According to HSEsol, a two-dimensional (2D) nanosheet of monoclinic Mo3S4SeTe [Cm] (2-layer slab) (remark: doubtful) has an ionization energy of 5.11 eV.
At the PBEsol level, rhombohedral antimony shows a lattice constant a of 4.311 Å, a lattice constant c of 11.02 Å, a density of 6.840 g/cm³, a mean distance to the nearest neighbour of 2.922 Å and a shortest distance between two atoms of 2.922 Å. In experiments on it, a = 4.31, c = 11.279 Å (arsenic structure, 299 K, X-ray diffraction) and the density is 6684 kg/m³ (α, 293 K).
According to r2SCAN, a neutral O_i center in monoclinic MoSi4W [P21/m] (calculated in a cell of 24 atoms) has a largest shift of a host atom of 0.302 Å.
At the PBE+D3(BJ) level, a two-dimensional (2D) nanosheet of hexagonal gallium telluride (4-layer slab) shows a mean distance to the nearest neighbour of 2.564 Å, a height between the outermost atoms of 30.09 Å and a mean spacing of the layers of 8.358 Å.
At the PBEsol level, a neutral Ni_B center in tetragonal lanthanum nickel borocarbide [I4/mmm] (vs. pure elements, 30 atoms/cell) shows a formation energy of 1.93 eV.
According to PBE0@PBE, monoclinic Al2GaIn3S3Se3 [Cm] has a theoretical band gap of 2.51 eV.
According to rev-vdW-DF2, epsilon-molybdenum(VI) oxide has a theoretical smallest direct gap of 2.631 eV. As measured, MoO3 (orthorhombic alpha-MoO3, Pnma) has a smallest direct gap of 3.2 eV (nanostructure, diffuse reflectance spectroscopy).
At the PBE+D3(BJ) level, a two-dimensional (2D) nanosheet of triclinic C2CuN2S2 [P-1] (1-layer slab) (remark: not the ground state) shows an ionization energy of 5.81 eV.